Computed values

Formula	Symmetry	System	Method	Result	lab value
c-boron phosphide	-	-	DFT-PBEsol	ρ_calc 3.003 g/cm^3; mean nearest-neighbour distance 1.958 angstrom; unit-cell parameter a 4.521 angstrom; average B-site bond length (4 nearest neighbors) 1.958 angstrom	density = 2.89 g/cm³, a = 4.538 Å (zincblende, 298 K)
rhombohedral In3GaAl3P7	R3m, No. 160	-	GFN1-xTB (tight binding)	incompressibility 69 GPa	-
monoclinic ordered Si0.5Ge2.5P4	Pm, No. 6	-	PET-OMat-S (machine-learned potential)	volume 23 Å³ per atom	-
orthorhombic ordered Mg0.25Cd0.75Se	Amm2, No. 38	+3% uniaxial strain along [100], other dimensions held	DFT-PBE	mean nearest-neighbour distance 2.666 angstrom; shortest Cd nearest-neighbour distance 2.695 angstrom; longest Cd bond length in the first coordination shell 2.718 angstrom	-
tetragonal CsGeI2Br	P4/mmm, No. 123	-	r²SCAN+D3(BJ)	electron effective mass 0.08 m_0	-
cubic tricobalt tetrasulfide	Fd-3m, No. 227	-	PET-MAD-S 1.6 (machine-learned potential)	volume 14 Å³ per atom	volume = 14.84 Å³/atom (diffraction)
tetragonal ordered Ba0.5Ca0.5HfO3	P4mm, No. 99	-	hybrid DFT (HSE06)	calculated Eg (direct) 5.356 eV	-
rhombohedral AgLi3Se2	R-3m, No. 166	-	PBE+SOC	electron effective mass 0.46 m_0	-
orthorhombic FeNiGe2	Pmc21, No. 26	-2.25% biaxial strain in the (001) plane	DFT-PBE	volume 13 Å³ per atom	-
tetragonal ordered Zr0.5Hf0.5O2	P-4m2, No. 115	-	GW (G0W0@PBE)	calculated Eg (direct) 5.905 eV	-
trigonal ordered CuIn0.5Al0.5O2	P-3m1, No. 164	+2.4% uniaxial strain along [1-100]	HSE03	calculated energy gap 1.7 eV	-
hexagonal ordered VSe0.5S0.5	P-6m2, No. 187	-	AM05	density of states within about 0.2 eV of the Fermi energy 0.850 states/eV per atom; ⟨vF⟩ 3.104 10⁵ m/s	-